First-principles data

VSi2 [I4/mmm] by hybrid DFT (HSE06) → density of electronic states g(E) within roughly 0.2 eV on either side of the Fermi level 0.306 states/eV per atom, avg. Fermi velocity v_F 6.629 10⁵ m/s, polycrystalline shear modulus in the Voigt-Reuss-Hill approximation 142.3 GPa, E_Hill 343.3 GPa, elastic tensor component C11 274.0 GPa, elastic tensor component C12 188.5 GPa; vs expt.: VSi2 (P6222): shear modulus 147.9 GPa (single crystal, Hill average of measured single-crystal elastic constants), Young's modulus 342.6 GPa (single crystal, Hill average of measured single-crystal elastic constants)
TiVCr2N4 [Pmmm] by DFT (r2SCAN) → net spin moment 0.88 μ_B/atom
Ta2MoS4Se2 [P-6m2], +3% biaxial strain in (0001), no Poisson relaxation by r²SCAN+rVV10 → density of electronic states g(E) within roughly 0.2 eV on either side of the Fermi level 0.596 states/eV per atom, total energy per atom referenced to zero strain 26.95 meV per atom, mean in-plane stress (negative in compression) 6.787 GPa
ordered Sn2.5Si0.5N4 [R-3m] by DFT (PBEsol) → directional harmonic mean hole mass ⟨1/m_h*⟩⁻¹ 0.786 m0
CrAu5 [C2/m] by DFT (r2SCAN) → E_f -0.05 eV atom⁻¹
ordered Mg0.4Cd0.6S0.6Te0.4 [R3m] by PET-OMAD-S (machine-learned potential) → K_0 48 GPa
spinel ZnGa2O4 [Fd-3m], +1.6% uniaxial strain along [001] by PET-OMAD-S (machine-learned potential) → total energy per atom referenced to zero strain 1.173 meV per atom, uniaxial stress (+ tensile, − compressive) 2.192 GPa
Cs2RbCoO6 [Fm-3m] by DFT (LDA) (remark: doubtful: the run may have ended in a false, metastable or unconverged electronic or spin state) → E_f -1.01 eV atom⁻¹
ordered Hg0.2Zn0.4Cd0.4S0.2Te0.8 [P1] by B1WC → theoretical band-gap energy 1.28 eV
ordered In0.8Ga0.2Sb0.4As0.6 [Cm], +1% (100) biaxial strain by DFT (r2SCAN) → total energy per atom referenced to zero strain 1.913 meV per atom, mean in-plane stress (negative in compression) 1.048 GPa
HfZr2Se6 [P-31c] by HLE17 → theoretical minimum vertical band gap 1.291 eV
Sb3AlN2As2 [P3m1] by DFT (PBEsol) → mean atomic volume 22.2 Å³/atom
ScGa2Al2 [I4/mmm], at the lattice parameters of YbGa2Al2 by revTPSS → density of electronic states g(E) within roughly 0.2 eV on either side of the Fermi level 0.539 states/eV per atom
PbHg4S5 [I4/mmm] by GAM → mean atomic volume 24.6 Å³/atom
CaMn2Bi2 [P-3m1] by hybrid DFT (HSE06) (remark: not the ground state) → net spin moment 1.97 μ_B/atom
SnBiTe3 [P2_1/m] by PET-MAD-S 1.6 (machine-learned potential) → mean atomic volume 35.4 Å³/atom
Cd2Pb3O8 [C2/m], at the lattice parameters of Cd2Sn3O8 by DFT (r2SCAN) → mean nearest-neighbor separation 2.134 Å, mean Pb-site bond distance (CN = 6) 2.150 Å
ordered Hf0.75Ti0.25Se2 [R-3m], under 3 GPa by r²SCAN+D3(BJ) → volume change -7.074 %
BaCu2TiS4 [I222], at 3 GPa by hybrid DFT (HSE06) → theoretical band-gap energy 1.45 eV
SnH2Br2 [C2/c] by rVV10 (remark: doubtful) → directional harmonic mean hole mass ⟨1/m_h*⟩⁻¹ 1.674 m0
hcp Al [P63/mmc], -1.6% uniaxial strain along [0001] by HSE12s → theoretical band-gap energy 0.00 eV; vs expt.: unstrained Al (phase not stated): band gap 0 eV (a metal, no gap)
Ba4BiO6 [R-3c], +2.4% biaxial strain in (10-10), no Poisson relaxation by hybrid DFT (HSE06) → theoretical band-gap energy 0.00 eV
layered perovskite Sr2RuO4 [I4/mmm], at 5 GPa by MS2 → theoretical band-gap energy 0.00 eV
Ca2AlO4 [I4/mmm] by DFT (LDA) → density of electronic states g(E) within roughly 0.2 eV on either side of the Fermi level 0.920 states/eV per atom
Nb3MoRu2 [P4/mmm] by revTPSS (remark: doubtful: the k-mesh, or the interpolation on it, may be too coarse) → density of electronic states g(E) within roughly 0.2 eV on either side of the Fermi level 0.757 states/eV per atom
Nb3TeSe [Cmcm] by r²SCAN+D3(BJ) (remark: doubtful) → density of electronic states g(E) within roughly 0.2 eV on either side of the Fermi level 0.461 states/eV per atom
Pb4Zr3O10 [I4/mmm] by DFT (r2SCAN) → theoretical minimum vertical band gap 2.555 eV
SiH3F2NOS [P-1], under 0.5 GPa by r²SCAN+rVV10+SOC → mean atomic volume 12.5 Å³/atom
NbTa4Mo [C2/m], at the lattice parameters of NbW4Mo by DFT (PBEsol) → K_0 285 GPa
CuInSn2O6 [R3], -4.5% uniaxial strain parallel to [0001] by MVS → theoretical band-gap energy 0.00 eV
Ru3Ge [Pm-3m] by rVV10 (remark: doubtful) → K_0 207 GPa
AlInSi2S6 [P312] by DFT (LDA) → electron effective mass m* 0.21 m0